DFT results

PBEsol+D3 predicts that a 2D sheet of ordered InTe0.5Se0.5 (R3m) (number of layers: 3) (remark: doubtful) has an electron affinity of 4.45 eV.
r2SCAN gives NaLiH4N2 (Fdd2) (remark: doubtful: the cell and its end members may not have kept one structure) an energy of mixing from NaH2N and LiH2N in the Fddd structure of 13.88 meV/atom.
HSE06@PBE gives ordered Hf0.5Zr0.5O2 (Pc) a computed widest gap near the Fermi level of 5.703 eV and a computed gap between filled and empty levels of 5.703 eV.
LDA predicts that rock salt SmO has a largest spin moment on one atom of 6.061 μB.
SCAN gives ordered Cs0.25Rb0.75H (Pm-3m) (remark: doubtful: it includes the strain energy of another functional's geometry) an energy of mixing from RbH and CsH in the Fm-3m structure of 10.87 meV/atom.
LDA predicts that a 2D sheet of 2H-niobium disulfide (P63/mmc) (number of layers: 2) has a work function of 6.31 eV.
PBE gives a (1 1 0)-oriented rock salt titanium nitride surface (Fm-3m) (slab thickness = 7.4 Å) (remark: doubtful: it includes the strain energy of another functional's geometry) a surface energy of 2.72 J/m².
rev-vdW-DF2 gives a sheet of AuBr (P42/ncm) (1 layer) an ionization potential of 5.54 eV.
As measured, Au (Fm-3m) has a work function of 5.31 eV ((111) face). PBE+SOC gives a (1 1 1)-oriented body-centered cubic gold surface (slab thickness = 13.1 Å) a work function of 4.83 eV.
r2SCAN predicts that a (11-20)-oriented ordered Mg0.5Zn0.5O surface (P3m1) (slab thickness = 9.8 Å) has an ionization potential of 5.84 eV.
PBEsol gives ordered Zn0.25Cd0.75O (Pm-3m) an elastic Debye temperature of 369.1 K.
LDA predicts that a (1 0 0)-oriented LaIrSi3 surface (I4mm) (slab thickness = 8.5 Å) has a density of states within about 0.2 eV of the Fermi level of 0.483 states/eV per atom.